MgGeN2 (R-3m), biaxial ε_∥ = +3%, (0001) plane
functional: PBE
calculated energy band gap: 1.94 eV
measured: MgGeN2 (Pna21): band gap 4.28 eV (film, optical transmittance)

luzonite AlGa3As4 (P-43m)
functional: HSE06
calculated energy band gap: 1.70 eV
measured: Ga0.75Al0.25As (alloy, F-43m): band gap 1.81 eV (film, 300 K, direct, reflectivity)

spinel Mg2GeO4, biaxial ε_∥ = +1.5%, (001) plane
functional: AM05
calculated energy band gap: 3.03 eV
measured: Mg2GeO4 (spinel, Fd-3m): optical gap 5.1 eV (film, spectroscopic ellipsometry)

antifluorite K2O
functional: HSE06
calculated energy band gap: 3.20 eV

CdZnS2 (P-4m2)
functional: HSE06@PBE
calculated energy band gap: 2.49 eV

GaAlN2 (R-3m)
functional: PBEsol
calculated energy band gap: 2.34 eV

Al3P2Sb (I-4m2)
functional: TASK
calculated energy band gap: 1.81 eV

zinc-blende AlP, at 6 gigapascals
functional: HSE06
calculated energy band gap: 2.24 eV
measured: AlP (F-43m) at ambient pressure: band gap 2.45 eV (300 K, indirect absorption edge)

delafossite CuGaO2 (R-3m), at 2.5 gigapascals
functional: vdW-DF-cx
calculated energy band gap: 0.89 eV
measured: CuGaO2 (R-3m) at ambient pressure: band gap 2.55 eV (powder, optical absorption)

rutile-type SiO2
functional: GW (G0W0@PBE)
calculated energy band gap: 7.94 eV
measured: optical gap 8.75 eV (single crystal, 290 K, optical absorption threshold)

zinc-blende SiGe (F-43m)
functional: PBE
calculated energy band gap: 0.61 eV
measured: Si0.5Ge0.5 (alloy, amorphous): optical gap 1.43 eV (film, hydrogenated a-Si,Ge:H, about 50 at.% Ge, magnetron sputtered, Tauc plot)

Al4Sb3P (P-43m)
functional: HSE06@PBE
calculated energy band gap: 1.47 eV

In2AlP3 (I-4m2)
functional: GW (G0W0@PBEsol)
calculated energy band gap: 1.99 eV

rock-salt ScN (Fm-3m), at 4 GPa
functional: r²SCAN+rVV10
calculated energy band gap: 0.27 eV
measured: ScN (Fm-3m) at ambient pressure: band gap 0.9 eV

RbI (Pm-3m), at the lattice parameters of CsI
functional: GW (G0W0@PBE)
calculated energy band gap: 5.07 eV
measured: unstrained RbI (Fm-3m): band gap 6.37 eV

zinc-blende InP (F-43m)
functional: HSE06
calculated energy band gap: 1.33 eV
measured: band gap 1.34 eV (zincblende, 300 K)

In2AlN3 (P-3m1), applied [0001]–[11-20] shear of +4.5%
functional: GW (G0W0@PBEsol)
calculated energy band gap: 1.93 eV

NaMgAs (P4/nmm), biaxial ε_∥ = -2%, (001) plane
functional: GW (G0W0@PBE)
calculated energy band gap: 1.94 eV

GaCuS2 (P3m1), at the lattice parameters of ScCuS2
functional: PBEsol
calculated energy band gap: 0.00 eV
measured: unstrained GaCuS2 (I-42d): band gap 2.46 eV (single crystal, 110 K, direct, A transition, E parallel c, stoichiometric yellow crystal, reflection)

NbTaMo (I4mm)
functional: r2SCAN
calculated energy band gap: 0.00 eV

GaAlPSb (Pmm2), -1.2% uniaxial strain parallel to [010]
functional: HSE06
remark: doubtful: the step to a band edge, which was taken from another method's bands, may not hold here
calculated energy band gap: 0.93 eV

NaCl-type SrSe
functional: r²SCAN+D3(BJ)
calculated energy band gap: 2.65 eV
measured: band gap 3.81 eV (NaCl structure, 2 K, indirect, X-Gamma)

TaNbRu2 (P4/mmm)
functional: PBE
calculated energy band gap: 0.00 eV

L21 ZrCu2In
functional: LDA (VWN)+SOC
calculated energy band gap: 0.00 eV